Calculated properties

S3 Sb1 Tl3 (R3m, no. 160), neutral Sb vacancy (V(Sb)), 28-atom host supercell, chemical potentials taken from the elemental phases; DFT-PBEsol; formation energy E_f 2.93 eV
Cd1 S1 Se1 Zn1 (P3m1, no. 156), (11-20) facet, d_slab = 4.1 Å; DFT-PBE; conduction band minimum below the vacuum level 3.61 eV
Al2 Li1 Na1 O4 (C222₁, no. 20); DFT (r2SCAN); incompressibility 90 GPa
Sb2 Se1 Te2 (R3m, no. 160), ultrathin sheet, 2-layer-thick film; HSE03 (remark: doubtful); conduction band minimum below the vacuum level 4.56 eV
Si5 Sn1 (Imm2, no. 44); DFT-PBEsol; average volume per atom 22.1 A^3/atom
Si2 Ta1 Ti1, (100) thin film, ~7 Å thick, indexed on the ordered crystal's axes, outermost Ti replaced by Zr; DFT-PBE; mean density of states in a window of roughly ±0.2 eV centred on EF 0.629 states/eV per atom
Ag1 Cu3 O2 (R-3m, no. 166), (0001) facet, d_slab = 12.3 Å; DFT-PBE; average nearest-neighbor distance 1.924 angstrom; separation of the film's two opposite outermost atomic planes 11.32 angstrom; shortest interatomic distance d_min 1.825 angstrom
L21 LuAu₂In, Pb-on-In substitution (Pb(In)), on 1 of 8 sublattice sites; DFT (r2SCAN); lattice parameter a 6.888 angstrom; mean distance between the dopant and its 8 nearest neighbours 3.076 angstrom; ΔV/V (per-atom volumes) 0.826 %
Al1 In4 P5 (R3m, no. 160), (11-20) facet, d_slab = 4.1 Å; DFT-PBEsol; calculated electronic band gap 1.81 eV; vs lab value: Al0.2In0.8P (P63mc): band gap = 1.8 eV (nanostructure, 300 K, broad cathodoluminescence peak assigned to the shell)
titanium diantimonide (I4/mcm, no. 140), Cd-on-Sb substitution (Cd(Sb)), on 1 of 16 sublattice sites; DFT (r2SCAN); lattice parameter a 6.735 angstrom; cell parameter along the c axis 5.745 angstrom; mean distance between the dopant and its 5 nearest neighbours 3.015 angstrom; ΔV/V (per-atom volumes) 0.058 %
Al3 Ga1 P4 (Cm, no. 8), (0 1 0) facet, d_slab = 3.9 Å; DFT-PBEsol; conduction band minimum below the vacuum level 3.86 eV
alpha-cadmium sulfate (Pmn2₁, no. 31), neutral antisite S on the Cd sublattice (S(Cd)), 24 atoms/cell; HSE06@PBE (remark: doubtful); calculated widest band gap in the vicinity of the Fermi level 2.002 eV
ZrO2 (Pca21), (100) surface, 10.5 Å film; DFT-PBEsol; average nearest-neighbor distance 2.027 angstrom; separation of the film's two opposite outermost atomic planes 9.792 angstrom; shortest interatomic distance d_min 2.017 angstrom
SiGe2C2 (Cm); PET-OMAD-S (machine-learned potential) (remark: doubtful: the cell and its end members may not have kept one structure); excess enthalpy over a mechanical mixture of Cm Si₃C₂ and Cm Ge₃C₂ 78.77 meV/atom
Hf1 N6 Nb3 Ta2 (Pm, no. 6); rev-vdW-DF2; mean density of states in a window of roughly ±0.4 eV centred on EF 0.280 states/eV per atom
Al2PAs (P3m1), Ga substituting for Al (site 3 of 6), 1 in 24; HSE06@PBE; calculated widest band gap in the vicinity of the Fermi level 2.165 eV; calculated occupied-unoccupied gap 2.165 eV
Ge1 Pd2 Si1 (Pmc2₁, no. 26); PET-OMAD-S (machine-learned potential); G_VRH 52.24 GPa; polycrystalline Young's modulus (Hill) 140.1 GPa; VRH Poisson's ratio 0.341; longitudinal wave velocity of the polycrystalline aggregate 5.021 km s⁻¹; polycrystalline shear wave velocity 2.468 km s⁻¹; ΘD (elastic) 333.2 K
delafossite PdCoO2 (R-3m); DFT-PBEsol; average volume per atom 10.1 A^3/atom
Re2 Zr1 (P6₃/mmc, no. 194), (10-10) facet, d_slab = 4.6 Å; DFT-PBE; work function 3.92 eV
indium(I) chloride (Cmcm, no. 63), neutral Cl vacancy (V(Cl)), 24-site supercell, μ_In at the In-rich limit; DFT-PBE (remark: doubtful: it includes the strain energy of another functional's geometry); formation energy E_f 0.88 eV
Mo3 S4 Te4 W1, ultrathin sheet; DFT (r2SCAN); E_f -0.52 eV/atom
zinc-blende mercury selenide, (1 1 0) facet, d_slab = 6.5 Å; DFT (LDA); ionisation energy 5.52 eV; vs lab value: HgSe (F-43m): ionisation energy = 5.8 eV (photoelectric threshold)
rock-salt aluminum arsenide; optB88-vdW; electronic density of states at the Fermi level N(EF) 0.389 states/eV per atom; average electron speed at the Fermi level 7.019 10⁵ m/s
AlB2-type hafnium diboride, (11-20) facet, d_slab = 10.9 Å; optB88-vdW; work function 4.70 eV; vs lab value: HfB2 (P6/mmm): work function = 3.54 eV (extrapolated to 0 K from linear high-temperature dependence)